## BaCa (Pm-3m, #221), (110) surface plane, 16.4 Å thick layer
GGA-PBEsol results
mean nearest-neighbour distance: 3.922 Å
film thickness (nucleus to nucleus): 13.13 Å
shortest nearest-neighbor distance: 3.845 Å

## zinc-blende GaAs (F-43m)
revTPSS results
remark: doubtful: it includes the strain energy of another functional's geometry
enthalpy of formation: -0.31 eV atom⁻¹
measured: formation enthalpy = -17 kcal/mol (298 K)

## SrS2 (I4/mcm)
r²SCAN results
a-axis lattice constant: 6.127 Å
cell length c: 7.685 Å
measured: a = 6.095, c = 7.616 Å (cell quoted from ICSD entry 642)

## delafossite PdCoO2 (R-3m)
GGA-PBEsol results
remark: doubtful
density of electronic states g(E) within roughly 0.2 eV on either side of the Fermi level: 0.164 states/eV per atom

## Pb5S3SeTe (R3m)
r²SCAN results
remark: doubtful: it includes the strain energy of another functional's geometry
enthalpy of formation: -0.63 eV atom⁻¹

## NbN, (10-10)-oriented slab, roughly 8 Å in thickness, outermost Nb sites occupied by Zr
DFT-LDA results
WF: 3.03 eV

## ZrSi2 (Fddd), Ni substituting for Si, 1 in 24
GGA-PBE results
energy of substitution: 1.35 eV

## Li2GeO3 (Cmc21, #36), (100) surface plane, 14.5 Å thick layer
rigid-ion Morse (force field) results
surface energy σ: 0.73 J/m²

## HfO2, (001) film, about 13 Å thick, with Se for the outermost O
HSE06@PBE results
E_vac − E_VBM: 6.80 eV

## ScAlN2 (P3m1, #156), (11-20) surface plane, 6.7 Å thick layer
GGA-PBE results
E_vac − E_VBM: 4.20 eV

## TaW (Cmmm, #65), (100) surface plane, 11.3 Å thick layer
GGA-PBE results
mean nearest-neighbour distance: 2.720 Å
film thickness (nucleus to nucleus): 9.582 Å
shortest nearest-neighbor distance: 2.647 Å

## TaV3O8 (C2/m, #12)
r²SCAN results
net spin moment: 0.33 μB/atom

## alpha-LiBi, (110) surface plane, 14.1 Å thick layer
GGA-PBEsol results
remark: doubtful
surface energy σ: 0.49 J/m²

## Ga (Cmce), (010) surface, 11.6 Å film
MS2 results
remark: doubtful
density of electronic states g(E) within roughly 0.2 eV on either side of the Fermi level: 0.560 states/eV per atom

## ZnSiBi2 (R3m, #160)
GGA-PBE results
a-axis lattice constant: 4.510 Å
cell length c: 21.76 Å
density ρ: 6.647 g/cm³
mean nearest-neighbour distance: 2.716 Å
shortest nearest-neighbor distance: 2.672 Å

## BaSeS3 (P21/m, #11), (100) surface plane, 16.3 Å thick layer
GGA-PBEsol results
mean nearest-neighbour distance: 2.398 Å
film thickness (nucleus to nucleus): 14.67 Å
shortest nearest-neighbor distance: 2.174 Å

## Sc2SeTe2, neutral selenium-on-tellurium antisite (6-fold site) in a sheet, 35-atom supercell
HSE03 results
calculated maximum bandgap in the neighbourhood of the Fermi energy: 1.252 eV
calculated occupied-unoccupied gap: 1.252 eV

## hawleyite (CdS), (110) surface plane, 18.7 Å thick layer
HSE results
calculated band gap: 2.34 eV
measured: bulk CdS (cubic, F-43m): band gap = 2.5 eV (298 K)

## ZnHgSTe (Pmm2), As substituting for Te, 1 in 8
GGA-PBEsol results
calculated occupied-unoccupied gap: 0.000 eV

## GaAl4P5 (Imm2, #44), neutral interstitial gallium, 30-atom supercell
GGA-PBEsol results
calculated maximum bandgap in the neighbourhood of the Fermi energy: 0.714 eV
calculated occupied-unoccupied gap: 0.000 eV

## Fe2O3 (R-3c, #167), (10-11) surface plane, 5.8 Å thick layer
GGA-PBEsol results
WF: 5.24 eV
measured: Fe2O3 (γ, spinel type, Fd-3m): work function = 3.9 eV

## Zn3Ag (Imm2, #44)
PBE+D3(BJ) results
remark: doubtful: it includes the strain energy of another functional's geometry
mixing enthalpy (reference states: Zn and Ag, both in space group P63/mmc): -44.59 meV atom⁻¹

## HfNbN2 (C2/m, #12), (010) surface plane, 7.7 Å thick layer
GGA-PBE results
density of electronic states g(E) within roughly 0.2 eV on either side of the Fermi level: 0.607 states/eV per atom

## D022 TiAl3 (I4/mmm, #139), substitutional zirconium on the titanium site, substitution level 1/9
r²SCAN results
a-axis lattice constant: 3.837 Å
cell length c: 8.602 Å
average bond length at the dopant site (12 nearest neighbors): 2.862 Å
volume change per atom: 1.318 %

## trigonal Te, (0001) surface plane, 4.0 Å thick layer
MACE-MPA-0 (machine-learned potential) results
remark: doubtful
surface energy σ: 0.32 J/m²

## NbFeSb (F-43m), (110) surface, 10.4 Å film
DFT-LDA results
remark: doubtful: it includes the strain energy of another functional's geometry
surface energy σ: 2.36 J/m²

## In4Ga2Al2Sb5As3 (Pm, #6)
DFT-LDA results
cell volume per atom: 28.6 Å^3/atom

## Ba3Sr (Fm-3m, #225)
PET-OMAD-S (machine-learned potential) results
cell volume per atom: 56.2 Å^3/atom

## MgIn2Sb (Cm, #8), (010) surface plane, 6.2 Å thick layer
SevenNet-0 (machine-learned potential) results
surface energy σ: 0.27 J/m²

## InAlSeTe (P3m1), sheet, 1 layer
PBE0@PBE results
remark: doubtful
E_vac − E_VBM: 6.90 eV

## MgO, (110)-oriented slab, roughly 10 Å in thickness, outermost Mg sites occupied by Ni
GGA-PBE results
density of electronic states g(E) within roughly 0.2 eV on either side of the Fermi level: 0.248 states/eV per atom
degree of spin polarisation around E_F: -94.91 %
highest spin magnetic moment among all atomic sites: 1.503 μB

## Pt5ZnP (P4/mmm, #123), neutral zinc-on-phosphorus antisite, 28-atom cell, chemical potentials of the pure elements
GGA-PBE results
E_f: 1.85 eV